Calculated properties

Formula & Space group & Case & Functional & Remark & Result & measured \\
\hline
Nb2CN & Fd-3m & - & PBEsol & doubtful: it includes the strain energy of another functional's geometry & total energy with respect to the P4/mmm-ordered phase -26.53 meV per atom & - \\
EuPb3 & P4/mmm & - & LDA & - & largest single-site spin moment (m$_{max}$) 7.025 μB & - \\
ordered AlSe$_{0.75}$S$_{0.25}$ & P3m1 & - & PBEsol+D3 & - & electron effective mass 0.57 m_0 & - \\
Ba2H3NO6 & P-62m & -1% uniaxial strain along [0001] & PBEsol & - & computed E$_g$^dir 2.549 eV & - \\
MnPtNi$_2$ & Pmm2 & +2% (001) biaxial strain & PBEsol & - & lattice constant a 2.754 Å; b lattice parameter 4.252 Å; lattice parameter c 4.292 Å; density ρ 12.14 g/cm³; ⟨d$_{NN}$⟩ 2.513 Å; shortest Mn nearest-neighbour distance 2.506 Å & - \\
Pt$_3$Ge & C2/m & - & PBE & doubtful & average DOS within approximately ±0.2 eV of the Fermi level 0.252 states/eV per atom & - \\
Fe₂MnNiB₄ & Pm, No. 6 & - & LDA & - & average DOS within approximately ±0.2 eV of the Fermi level 0.581 states/eV per atom; spin polarization ratio near the Fermi energy -36.91 %; largest single-site spin moment (m$_{max}$) 1.232 μB & - \\
Rb$_4$TiPtBr$_{12}$ & P$\bar{3}$m1 & - & PBEsol & - & volume per atom 32 Å^3/atom & - \\
Ag$_3$CuIn$_8$ & C222 & -2.4% [100] uniaxial strain & r2SCAN & - & lattice constant a 5.451 Å; b lattice parameter 9.549 Å; lattice parameter c 9.942 Å; density ρ 8.380 g/cm³; ⟨d$_{NN}$⟩ 2.846 Å; shortest Cu nearest-neighbour distance 2.725 Å & - \\
Li$_2$TaVO$_6$ & R3 & in the unit cell of Li$_2$TaNbO$_6$ & PBEsol & - & ⟨d$_{NN}$⟩ 1.862 Å; average distance from the V site to its 6 nearest neighbors 1.928 Å & - \\
ordered TlTa$_{0.5}$Nb$_{0.5}$O$_3$ & P4/mmm & - & PBEsol & - & Voigt–Reuss–Hill shear modulus 104.8 GPa; E$_{Hill}$ 267.4 GPa; elastic stiffness coefficient c$_{11}$ 383.2 GPa; elastic stiffness coefficient c$_{12}$ 105.8 GPa; elastic stiffness coefficient c$_{13}$ 105.8 GPa; elastic stiffness coefficient c$_{33}$ 382.6 GPa & - \\
Al$_3$P$_2$As & Cm & - & GFN1-xTB (tight binding) & - & volume per atom 21 Å^3/atom & - \\
divanadium hydride (V$_2$H) & C2/m & +3% (001) biaxial strain & PBEsol & - & longest V bond length in the first coordination shell 1.776 Å; ε$_{zz}$ (z normal to the (001) plane) -2.712 % & - \\
trigonal CMoN₃TaTi₂ & P3m1 & with the lattice vectors of TaMoW₂CN₃ & PBE & - & ⟨d$_{NN}$⟩ 2.193 Å; average distance from the Ti site to its 6 nearest neighbors 2.198 Å & - \\
ZrTi$_2$N$_2$O & I4mm & +1.5% (100) biaxial strain & PBEsol & - & average DOS within approximately ±0.2 eV of the Fermi level 0.520 states/eV per atom; strain energy 5.802 meV per atom; average in-plane stress (tensile positive) 5.865 GPa & - \\
In2AlN3 & I-4m2 & - & PBE0@PBE & - & computed VBM–CBM gap 2.0 eV & - \\
Co$_3$PdSi$_8$ & C2/m & - & PET-OMat-S (machine-learned potential) & - & formation enthalpy -0.4 eV/atom & - \\
CaRuO$_2$Se & P4/mmm & pressure: 10 GPa & r2SCAN & - & average DOS within approximately ±0.2 eV of the Fermi level 0.585 states/eV per atom & - \\
Ti2TaMo3 & Cmmm & +2% biaxial strain in the (001) plane & PBE & - & average DOS within approximately ±0.2 eV of the Fermi level 1.012 states/eV per atom & - \\
PdReSe$_2$Te$_2$ & Pm & in the unit cell of PtReSe$_2$Te$_2$ & r2SCAN+rVV10 & - & ⟨d$_{NN}$⟩ 2.554 Å; average distance from the Pd site to its 6 nearest neighbors 2.646 Å & - \\
AuCu$_3$As$_2$ & P$\bar{4}$m2 & - & MACE-MPA-0 (machine-learned potential) & - & elastic stiffness coefficient c$_{44}$ 13.33 GPa & - \\
TiSi$_3$O$_8$ & Immm & - & r2SCAN+rVV10 & doubtful: it includes the strain energy of another functional's geometry & formation enthalpy -3.0 eV/atom & - \\
L12 Pd3Sn & Pm-3m & - & PBEsol & - & longitudinal sound velocity v$_l$ (polycrystalline) 4.757 km/s; transverse elastic wave velocity in the polycrystal 2.388 km/s; Debye temperature from elastic constants 318.3 K & - \\
HfWO$_5$ & I4mm & - & PBEsol & - & volume per atom 19 Å^3/atom & - \\
PdSeS & P21/c & +1% uniaxial strain along [001] & r2SCAN+rVV10 & - & strain energy 0.160 meV per atom; axial stress under uniaxial loading (tensile positive) 0.241 GPa & - \\
NiAl$_2$ & P$\bar{3}$m1 & - & MACE-MPA-0 (machine-learned potential) & - & volume per atom 14 Å^3/atom & - \\
HfWCSi & R3m & - & PET-MAD-S 1.6 (machine-learned potential) & - & volume per atom 14 Å^3/atom & - \\
ordered InGa$_{0.5}$Al$_{0.5}$O$_3$ & P$\bar{6}$m2 & +2% (11$\bar{2}$0) biaxial strain & LDA & - & volume per atom 11 Å^3/atom & - \\
MoSe2 & - & sheet, +1% uniaxial strain along a shortest lattice vector & SCAN & - & strain energy 1.110 meV per atom; 2D uniaxial stress σ (positive in tension) 1.084 N/m & - \\
tetragonal SrTiO3 & I4/mcm & - & PBEsol+U & - & volume per atom 12 Å^3/atom & volume = 11.84 Å³/atom (diffraction) \\
ordered Sc$_{0.5}$Ga$_{0.25}$Al$_{0.25}$N & R3m & pressure: 6 GPa & PBE & - & volume per atom 10 Å^3/atom & - \\
ordered Zn$_{0.5}$Cd$_{0.5}$Bi$_2$Se$_4$ & C2 & - & PBEsol & - & volume per atom 28 Å^3/atom & - \\